DFT results

compound & space group & functional & theoretical electronic band gap [eV] & experiment \\
\hline
HfTi4Al & Cmmm & r²SCAN & 0.00 & - \\
ZnYbF$_{4}$ & P2$_{1}$/c & HSE & 0.28 & - \\
ZnMg$_{5}$Y$_{6}$ & Cmmm & r²SCAN & 0.00 & - \\
YSiO$_{2}$N & Cmcm & HSE & 5.57 & - \\
NaGeVSe$_{3}$ & P2$_{1}$/m & HSE & 0.10 & - \\
WV$_{2}$B$_{6}$ & P6/mmm & r²SCAN & 0.00 & - \\
K2PuF7 & C2/c & HSE & 3.21 & - \\
Pb4SnS5 & I4/mmm & r²SCAN+rVV10 & 0.17 & Pb0.8Sn0.2S (alloy, Pnma): band gap = 1.22 eV (295 K, diffuse reflectance) \\